- dhcp La (space group P63/mmc): vdW-DF2 magnetic moment 0.0 μB per atom
- Rh2 Sn1 V1 (space group I4/mmm): LAK (remark: in its own antiferromagnetic order) magnetic moment 0.0 μB per atom
- Ho-211 (BaHo2CuO5): r2SCAN0 (remark: in its own antiferromagnetic order; 4f moments left out) magnetic moment 0.0 μB per atom
- tetragonal FeTe (space group P4/nmm): RPBE (remark: in its own antiferromagnetic order) magnetic moment 0.0 μB per atom
- brown phase BaNd2CuO5: r2SCAN0 (remark: 4f moments left out) magnetic moment 0.1 μB per atom
- NaCrSi2O6 pyroxene: SCAN magnetic moment 0.3 μB per atom
- nine-layer rhombohedral barium ruthenium trioxide: BEEF-vdW (remark: in its own antiferromagnetic order) magnetic moment 0.0 μB per atom; vs measured: BaRuO3 (3C cubic perovskite, Pm-3m): saturation moment per atom = 0.16 μB
- Ag2 Gd1 (space group I4/mmm): PBE (remark: in its own antiferromagnetic order) magnetic moment 0.0 μB per atom